DFT results

| crystal | symmetry | case | functional | remark | result | experiment |
|---|---|---|---|---|---|---|
| orthorhombic SiS$_{2}$ | - | substitutional germanium on the sulfur site (Ge$_\text{S}$), on 1 of 24 sublattice sites | r2SCAN+D3(BJ) | - | substitution energy 3.04 eV | - |
| monoclinic YHOSe | P2$_{1}$/m | (110) surface plane, 12.5 Å slab | HSE06 | - | specific surface energy 0.90 J/m2 | - |
| Cs2Na3LiAs2 | Pm | Pb substituting for Na (next to 3 As, 1 Li and 2 Na), 1 in 12 | r²SCAN | - | substitution energy 0.85 eV | - |
| Ca3SiO | Imma | - | r²SCAN | - | lattice parameter a 6.636 Å; lattice constant b 9.388 Å; lattice parameter c 6.658 Å | a = 6.668, b = 9.43, c = 6.668 Å (single crystal, 295 K, single-crystal XRD, on the paper's own axes) |
| Ti2WAl | Fm-3m | neutral Al-on-W antisite, 32-atom cell | rev-vdW-DF2 | - | near-Fermi-level density of states (DOS, window half-width ≈ 0.4 eV) 0.625 states/eV per atom | - |
| tetragonal Al$_{2}$B$_{3}$N$_{5}$ | I$\bar{4}$m2 | - | LDA | - | calculated widest band gap in the vicinity of the Fermi level 2.484 eV; calculated HOMO-LUMO gap 2.484 eV | - |
| rhombohedral ZrTiAs$_{2}$ | R3m | - | BLYP | - | near-Fermi-level density of states (DOS, window half-width ≈ 0.2 eV) 0.329 states/eV per atom; average electron speed at the Fermi level 2.613 10⁵ m/s | - |
| tetragonal HfO$_{2}$ | P4/nbm | - | TM | doubtful: it includes the strain energy of another functional's geometry | heat of formation -3.61 eV/atom | HfO2 (monoclinic, P21/c): formation enthalpy = -1144.7 kJ/mol (298 K) |
| monoclinic CoCuAl | P2$_{1}$/m | (100) surface plane, 3.8 Å slab | PBEsol | - | near-Fermi-level density of states (DOS, window half-width ≈ 0.2 eV) 0.926 states/eV per atom; spin polarisation in the vicinity of the Fermi level -57.40 %; highest spin magnetic moment among all atomic sites 1.440 Bohr magnetons | - |
| tetragonal CuInSn | P4/nmm | neutral copper-on-tin antisite (Cu$_\text{Sn}$), 24-atom cell, chemical potentials of the pure elements | OFR2 | doubtful: it includes the strain energy of another functional's geometry | formation energy 0.61 eV | - |
| MgBeSi2As4 | I-4 | Ga substituting for Si (site 2 of 2), 1 in 10 | r²SCAN | - | substitution energy 0.14 eV | - |
| triclinic V$_{3}$W$_{3}$Mo | P$\bar{1}$ | - | r²SCAN | - | V/N 14.7 Å³ per atom | - |
| tetragonal MoNi$_{2}$Al | P4/mmm | - | WC | - | heat of formation -0.34 eV/atom | - |
| LiVF4 | Cmmm | neutral V vacancy, 24-atom cell | r²SCAN | - | near-Fermi-level density of states (DOS, window half-width ≈ 0.4 eV) 0.351 states/eV per atom; spin polarisation in the vicinity of the Fermi level 49.01 %; total spin magnetic moment of the cell 3.067 Bohr magnetons; highest spin magnetic moment among all atomic sites 1.391 Bohr magnetons | - |
| Y2Rh3Au | R-3m | Pd substituting for Au, 1 in 4 | PET-MAD-S 1.6 (machine-learned potential) | - | substitution energy -0.11 eV | - |
| tetragonal In$_{2}$GaAsSb$_{2}$ | I$\bar{4}$m2 | (100) surface plane, 6.6 Å slab | MACE-MPA-0 (machine-learned potential) | - | specific surface energy 0.43 J/m2 | - |
| orthorhombic AuAl | Pnma | (010) surface plane, 7.0 Å slab | LDA+SOC | - | WF 4.51 eV | - |
| hexagonal Mn$_{6}$Ga$_{5}$ | P6$_{3}$/mmc | neutral gallium-site vacancy (V$_\text{Ga}$) (next to 2 Ga and 6 Mn), 44-atom supercell | r2SCAN+rVV10 | - | near-Fermi-level density of states (DOS, window half-width ≈ 0.4 eV) 0.593 states/eV per atom; spin polarisation in the vicinity of the Fermi level -40.64 %; highest spin magnetic moment among all atomic sites 3.752 Bohr magnetons | - |
| trigonal HfB$_{2}$ | P$\bar{3}$m1 | substitutional aluminum on the boron site (Al$_\text{B}$), on 1 of 36 sublattice sites | r2SCAN+D3(BJ)-ATM | - | near-Fermi-level density of states (DOS, window half-width ≈ 0.4 eV) 0.091 states/eV per atom | - |
| SrRu2SiP | I4mm | - | r²SCAN | - | near-Fermi-level density of states (DOS, window half-width ≈ 0.4 eV) 0.418 states/eV per atom | - |
| trigonal CaZnIn | P31m | - | OFR2 | - | near-Fermi-level density of states (DOS, window half-width ≈ 0.4 eV) 0.578 states/eV per atom | - |
| tetragonal RaSr$_{2}$F$_{6}$ | I4/mmm | neutral hydrogen in an interstitial position (H$_\text{i}$), 36-atom supercell | rMS-RPBEl | - | total spin magnetic moment of the cell 1 Bohr magnetons | - |
| orthorhombic InAlN$_{2}$ | Pmn2$_{1}$ | neutral indium-site vacancy (V$_\text{In}$) (site 2 of 2), 32-atom cell, chemical potentials of the pure elements | r²SCAN | - | formation energy 6.23 eV | - |
| MgZn3S2Se2 | Pm | - | HSE06 | doubtful: it includes the strain energy of another functional's geometry | heat of formation -1.02 eV/atom | - |
| rhombohedral HfS$_{2}$ | R$\bar{3}$m | - | LDA | - | electron band mass 0.51 m0 | - |
| trigonal Sr$_{6}$Pt$_{2}$Au | P$\bar{3}$1m | (10$\bar{1}$0) surface plane, 12.9 Å slab | HSE06 | doubtful | near-Fermi-level density of states (DOS, window half-width ≈ 0.2 eV) 0.461 states/eV per atom | - |
| tetragonal Zr$_{4}$ZnGa | P4/mcc | - | r²SCAN | - | calculated band gap E$_{g}$ 0.00 eV | - |
| monoclinic WAl$_{3}$ | C2/m | neutral hydrogen in an interstitial position (H$_\text{i}$), supercell size: 32 atoms, chemical potential limit: W-rich | r²SCAN | - | formation energy 0.57 eV | - |
| rhombohedral Pd$_{8}$AuSn$_{6}$ | R$\bar{3}$ | (11$\bar{2}$0) surface plane, 7.8 Å slab | BEEF-vdW | - | near-Fermi-level density of states (DOS, window half-width ≈ 0.2 eV) 0.514 states/eV per atom | - |
| orthorhombic Rb$_{8}$Na$_{4}$BiAs$_{3}$ | Imm2 | - | MACE-MPA-0 (machine-learned potential) | - | transverse acoustic velocity v$_{T}$ in polycrystalline form 1.418 km/s; θ$_{D}$ from the mean sound velocity 137.0 K | - |
| trigonal CaPtSn | P31m | neutral carbon in an interstitial position (C$_\text{i}$), 27-atom supercell | HSE06 | - | near-Fermi-level density of states (DOS, window half-width ≈ 0.4 eV) 0.362 states/eV per atom | - |
| HfNb2WN2 | P4mm | - | r²SCAN | - | lattice parameter a 3.117 Å; lattice parameter c 8.241 Å | - |